Formula, Symmetry, Case, Theory, Remark, Result, measured
cubic SmIr3B (samarium iridium boride), "Pm-3m, #221", +1.5% (001) biaxial strain, WC, -, net moment 1.01 μB per atom, -
hexagonal HfRuGe (hafnium ruthenium germanide), "P-6m2, #187", keeping the NbRuGe lattice, PBEsol, -, bulk modulus 251 GPa, -
Mg2MoSe5, Cmcm, at 15 GPa, r²SCAN, doubtful, refractive index at 589 nm 2.507, -
AgCu2Al, P4/mmm, -, r²SCAN, -, elastic constant C13 132.5 GPa; elastic constant C33 144.8 GPa; elastic constant C44 91.56 GPa; Poisson's ratio (Hill average) 0.372; longitudinal speed of sound in a polycrystal 4.822 km/s; transverse speed of sound in a polycrystal 2.176 km/s, -
hexagonal intermetallic ScZrNi4Al2, "P-6m2, #187", -, WC, -, energy of formation -0.62 eV per atom, -
C2N2S, Pbca, +3% biaxial strain in the (100) plane, r2SCAN+D3(BJ), -, lattice constant a 6.439 Å; lattice constant b 12.62 Å; lattice constant c 8.682 Å; density 1.584 g/cm³; mean distance to the nearest neighbour 1.264 Å; shortest distance from N to its first shell of neighbours 1.157 Å, "C2N2S (Pbca): a = 6.87, b = 12.84, c = 8.56 Å (diffraction, on the paper's own axes)"
rhombohedral ordered Rb0.5K0.5ClF6, "R-3, #148", +1% (11-20) biaxial strain, PBEsol, -, volume 15.2 Å³ per atom, -
tetragonal MnPtNi2N (manganese platinum nickel nitride), "P4/mmm, #123", up-up-down spin configuration, r²SCAN, -, density of states within about 0.4 eV of the Fermi level 0.683 states/eV per atom; spin polarisation near the Fermi level -28.13 %; largest spin moment on one atom 3.681 μB, -
Cd2HgBeTe4, Cm, -, PET-OMat-S (machine-learned potential), -, shear modulus (Hill average) 15.95 GPa; Young's modulus (Hill average) 41.99 GPa; Poisson's ratio (Hill average) 0.316; longitudinal speed of sound in a polycrystal 3.141 km/s; transverse speed of sound in a polycrystal 1.628 km/s; elastic Debye temperature 169.9 K, -
orthorhombic intermetallic Ba2IrCoCd4, "Amm2, #38", -, LDA, -, net moment 0.10 μB per atom, -
orthorhombic TaNiGe (tantalum nickel germanide), "Imm2, #44", -, r²SCAN, -, density of states within about 0.2 eV of the Fermi level 0.444 states/eV per atom; energy relative to the Pnma structure 73.20 meV/atom, -
orthorhombic intermetallic Sc2Ni2Zn, "Immm, #71", -, r²SCAN, -, density 5.768 g/cm³; mean distance to the nearest neighbour 2.481 Å; lattice constant a 4.079 Å; lattice constant b 5.150 Å; lattice constant c 7.473 Å; mean distance from the Ni site to its first shell of neighbours 2.347 Å, -